Task: estimate the HSE result for monoclinic sodium manganese fluoride (NaMnF5) [C2/c].
Answer: decrease in HSE06 E_g on switching to the FM configuration 0.69 eV and HSE06 band gap E_g for ferromagnetic ordering 3.27 eV

Task: estimate the r2SCAN+D4 result for hexagonal ordered ZrI1.5Br1.5 [P-62m].
Answer: calculated band gap E_g 0.40 eV

Task: estimate the DD-r2SCANH with spin-orbit coupling result for zinc-blende MgSe [F-43m].
Answer: calculated band gap E_g 4.52 eV
Measurements on it find a band gap of 4.05 eV (zinc blende, 300 K).

Task: estimate the r²SCAN result for rhombohedral LuScFeNi6 intermetallic [R-3m].
Answer: V/N 13.3 Å³ per atom

Q: What does r2SCAN+U give for triclinic manganese chromium oxide (Mn3CrO8) [P1]?
A: The E(lowest non-FM order) − E(FM) is -14 meV per magnetic atom.

Task: estimate the r²SCAN result for monoclinic sodium lithium manganese fluoride (NaLiMn2F6) [Pc].
Answer: ΔE_f -2.95 eV per atom

Q: What does r2SCAN+U+rVV10 give for tetragonal cesium iron oxide (CsFeO2) [I-42d]?
A: The V/N is 18.2 Å³ per atom.

Q: What does r2SCAN+rVV10 give for rhombohedral thallium barium telluride (Tl4BaTe3) [R-3m]?
A: The V/N is 36.8 Å³ per atom.

Task: estimate the r2SCAN+U result for gamma-FeO(OH) [Cmc21].
Answer: degree of spin polarisation of a current flowing in the best direction 0.0 %, maximum altermagnetic splitting ΔE_max 0.00 eV, avg. altermagnetic splitting ΔE_avg 0.000 eV and energy by which the lowest altermagnetic ordering is favored over its best non-AM competitor -96.1 meV per magnetic atom

Q: What does r²SCAN give for orthorhombic barium strontium platinum hydride (BaSrPtH6) [Pbam]?
A: The ΔE_f is -0.66 eV per atom.

Task: estimate the r²SCAN result for tetragonal potassium nickel oxide (K4NiO4) [I-42m].
Answer: ΔE_f -1.21 eV per atom

Q: What does r²SCAN give for trigonal Sc2Pt5In4 intermetallic [P-3m1]?
A: The ρ is 12.19 g/cm3, the cohesive energy of the solid is 5.05 eV per atom and the N(E_F) is 0.432 per eV per atom.

Q: What does r²SCAN give for Rb2Os3O13 [C2]?
A: The ρ is 4.39 g/cm3, the E_hull (compound itself excluded from the hull) is 16 meV/atom and the cohesive energy of the solid is 4.71 eV per atom.

Q: What does rev-vdW-DF2 give for orthorhombic potassium platinum telluride (K2PtTe2) [Immm]?
A: The ΔE_f is -0.80 eV per atom.

Task: estimate the r2SCAN+rVV10 result for RbInSb2 [I-42d].
Answer: V/N 38.3 Å³ per atom

Task: estimate the r2SCAN+rVV10 result for orthorhombic rhenium chloride (ReCl5) [C2221].
Answer: ΔE_f -0.84 eV per atom
When ReCl5 (MoCl5 type) is measured, the formation enthalpy is -372 kJ/mol.

Q: What does r²SCAN give for tetragonal hafnium manganese silicide (HfMn2Si2) [I4/mmm]?
A: The ρ is 8.06 g/cm3, the E_hull (compound itself excluded from the hull) is 15 meV/atom, the cohesive energy of the solid is 4.99 eV per atom and the N(E_F) is 0.38 per eV per atom.

Q: What does r²SCAN give for orthorhombic RbXeF5 [Imm2]?
A: The ρ is 3.44 g/cm3, the E_hull (compound itself excluded from the hull) is 21 meV/atom and the cohesive energy of the solid is 2.08 eV per atom.

Task: estimate the GGA-PBE result for rhombohedral ordered MnSe0.75S0.25 [R3m].
Answer: maximum local moment m_max 3.87 Bohr magnetons and spontaneous magnetization 0.60 T

Task: estimate the GGA-PBE result for tetragonal LaSn intermetallic [I4/mmm].
Answer: ρ 7.12 g/cm3, E_hull (compound itself excluded from the hull) 63 meV/atom, cohesive energy of the solid 4.45 eV per atom and N(E_F) 0.91 per eV per atom

Q: What does r²SCAN give for Mg2TaPt3 [P4/mmm]?
A: The V/N is 15.7 Å³ per atom.

Task: estimate the r²SCAN result for hexagonal lithium lead aluminum fluoride (LiPbAlF6) [P6322].
Answer: ρ 5.05 g/cm3, E_hull (compound itself excluded from the hull) 3 meV/atom and cohesive energy of the solid 4.77 eV per atom

Q: What does r2SCAN+rVV10 give for T′-Nd2CuO4 (remark: 4f moments left out)?
A: The maximum local moment m_max is 0.48 Bohr magnetons, the spontaneous magnetization is 0.00 T and the E(lowest non-FM order) − E(FM) is -45 meV per magnetic atom.
Experiment gives Nd2CuO4 (I4/mmm) an ordered moment of 1.3 μB (for Nd, roughly, at 0.4 K, by neutron scattering, on a single crystal).

Q: What does r²SCAN give for Tl2TeCl6 [Fm-3m]?
A: The shear modulus is 8 GPa and the tensile modulus is 22 GPa.

Q: What does GGA-PBE give for orthorhombic strontium tantalum oxide (SrTa2O6) [Aea2]?
A: The V/N is 13.9 Å³ per atom.
Measurements on SrTa2O6 (Pnma) find a volume of 13.12 Å³/atom (diffraction).

Q: What does GGA-PBE give for orthorhombic CsCrON [Imma]?
A: The V/N is 18.2 Å³ per atom.

Task: estimate the r2SCAN+U result for orthorhombic rubidium vanadium oxide (Rb2VO3) [Cmcm].
Answer: ρ 3.71 g/cm3 and E_hull (compound itself excluded from the hull) 64 meV/atom

Q: What does r2SCAN+rVV10 give for orthorhombic vanadium oxide (VO) [Pmmn]?
A: The ΔE_f is -2.28 eV per atom.
Experimentally, VO (Fm-3m) has a formation enthalpy of -418 kJ/mol, or -2.166 eV/atom (298 K).

Q: What does r²SCAN give for orthorhombic uranium cobalt hydride (UCoH) [Cmcm]?
A: The magnetization M is 0.00 μB/atom.

Q: What does r²SCAN give for triclinic bismuth oxide (Bi4O7) [P-1]?
A: The calculated band gap E_g is 1.53 eV.
Measurements on Bi4O7 (P-1) find a band gap of 1.89 eV (optical gap quoted from earlier work).

Q: What does r²SCAN give for Hf2NiBe [Amm2]?
A: The ρ is 11.19 g/cm3, the cohesive energy of the solid is 5.57 eV per atom and the N(E_F) is 1.048 per eV per atom.

Task: estimate the r2SCAN+U+rVV10 result for orthorhombic rubidium nickel molybdenum chloride (RbNiMoCl6) [P2221].
Answer: ΔE_f -1.38 eV per atom